DFT (PBE) run on AlAs, Eu substituting for Al (EuAl), 1 out of 27 finished: lattice constant a = 5.765 Å, mean distance from the doped site to its 4 nearest neighbours = 2.814 Å, change in volume per atom = 1.925 %
DFT (PBEsol) run on ordered Hg0.5Zn0.5Se [R3m], -1% biaxial epitaxial strain on (0001), i.e. {111} referred to the cubic parent cell finished: lattice constant a = 4.108 Å, lattice constant c = 20.72 Å
DFT (PBEsol) run on Be3Ti [R-3m], vanadium substituting for Ti (20-fold site), 11.1% V-doped finished: lattice constant a = 4.431 Å, lattice constant c = 21.00 Å, mean distance from the doped site to its 20 nearest neighbours = 2.717 Å, change in volume per atom = -1.058 %
r2SCAN meta-GGA run on WMo2Si6 [C222] finished: lattice constant a = 4.586 Å, lattice constant b = 7.939 Å, lattice constant c = 6.591 Å
DFT (PBE) run on Sr2HfO4 [Pbam] finished: lattice constant a = 6.076 Å, lattice constant b = 10.35 Å, lattice constant c = 3.376 Å, density = 6.535 g/cm³, mean distance to the nearest neighbour = 2.225 Å, shortest distance between two atoms = 2.074 Å
DFT (PBEsol) run on Sr2CuAsO6 [Fm-3m], Sn substituting for As (SnAs), 1 out of 4 finished: lattice constant a = 7.738 Å, mean distance from the doped site to its 6 nearest neighbours = 2.017 Å, change in volume per atom = 2.531 %
DFT (PBE) run on zinc-blende Sn0.5Ge0.5 finished: lattice constant a = 6.216 Å, density = 5.290 g/cm³, mean distance to the nearest neighbour = 2.692 Å, shortest distance between two atoms other than H = 2.692 Å
DFT (PBEsol) run on YOCl [P4/nmm], under -1.5% of biaxial strain in the (001) plane finished: lattice constant a = 3.806 Å, lattice constant c = 6.727 Å [expt.: unstrained YOCl (P4/nmm): a = 3.895, c = 6.584 Å (powder X-ray diffraction)]
DFT-LDA run on orthorhombic PtSi [Pnma], Zn substituting for Pt (ZnPt), 6.25% Zn-doped finished: lattice constant a = 5.559 Å, lattice constant b = 3.598 Å, lattice constant c = 5.905 Å, mean distance from the doped site to its 10 nearest neighbours = 2.642 Å, change in volume per atom = 0.028 %
r2SCAN meta-GGA run on Ni20B6Sn3 [Fm-3m], Mn substituting for Ni (3-fold site), 1 in 20 finished: lattice constant a = 10.63 Å, mean distance from the doped site to its 3 nearest neighbours = 2.193 Å, change in volume per atom = 1.288 %
PBE+D3(BJ) run on ordered Hf0.5Zr0.5Se2 [C2/m] finished: lattice constant a = 13.71 Å, lattice constant b = 3.727 Å, lattice constant c = 6.448 Å, density = 6.687 g/cm³, mean distance to the nearest neighbour = 2.671 Å, β of the conventional cell = 118.0 °
DFT (PBE) run on CdO [Fm-3m] finished: lattice constant a = 4.779 Å [expt.: a = 4.69 Å (sodium chloride structure, 298 K)]